First-principles data

## PtSrBaO3 [C2/m]
MACE-MPA-0 (machine-learned potential) results
K0: 90 GPa

## Ga5P3Se3 [Pmm2]
MACE-MPA-0 (machine-learned potential) results
K0: 53 GPa

## YScN2 [Pmmn]
PBEsol results
K0: 188 GPa

## Li5VO5 [C2/m]
PET-OMAD-S+D3(BJ) (machine-learned potential) results
K0: 114 GPa

## HfLa2BaO6 [R3]
MACE-MPA-0 (machine-learned potential) results
K0: 103 GPa

## MgCa3AsSe2Cl [Immm]
PBE0 results
K0: 48 GPa

## CoIrW2 [Pmmm]
PET-OMat-S (machine-learned potential) results
K0: 287 GPa

## Sc2Se3 [C2/m]
PBEsol results
K0: 52 GPa

## GaAgP2S6 [C2]
PET-OMat-S+D3(BJ) (machine-learned potential) results
K0: 31 GPa

## ScSb2Se3SBr [Cm]
PBEsol results
K0: 29 GPa

## B3 MgSe, at 1.5 GPa
r2SCAN results
K0: 56 GPa
expt.: MgSe (Fm-3m): bulk modulus 62.8 GPa (powder, energy-dispersive X-ray diffraction under pressure)

## SnIn3Au2 [P-4m2]
PET-OMat-S (machine-learned potential) results
K0: 45 GPa

## Rh3HfTi2 [P4/mmm]
SevenNet-l3i5 (machine-learned potential) results
K0: 174 GPa

## AlCsTe2 [C2/c]
PET-OMAD-S (machine-learned potential) results
K0: 11 GPa

## YLaCa2 [P4mm]
PET-OMat-S (machine-learned potential) results
K0: 22 GPa

## BaSrNI [P-3m1]
PBEsol results
K0: 43 GPa

## TiTa2N3 [Amm2]
PBEsol results
K0: 324 GPa

## InAl3P2Bi2 [Cmm2]
PET-MAD-S 1.6 (machine-learned potential) results
K0: 56 GPa

## HgI2Cl [P1]
PET-MAD-S 1.6+D3(BJ) (machine-learned potential) results
K0: 10 GPa

## AuSr2O4 [I4/mmm]
MACE-MPA-0 (machine-learned potential) results
K0: 92 GPa

## Ca2BaO3 [Immm]
LDA results
K0: 105 GPa

## Nb2CuSb3 [P-4m2]
PET-OMat-S (machine-learned potential) results
K0: 111 GPa

## TlLi2AsI6 [R-3]
optB88-vdW results
K0: 14 GPa

## Ga2Ir [Immm]
PBEsol results
K0: 152 GPa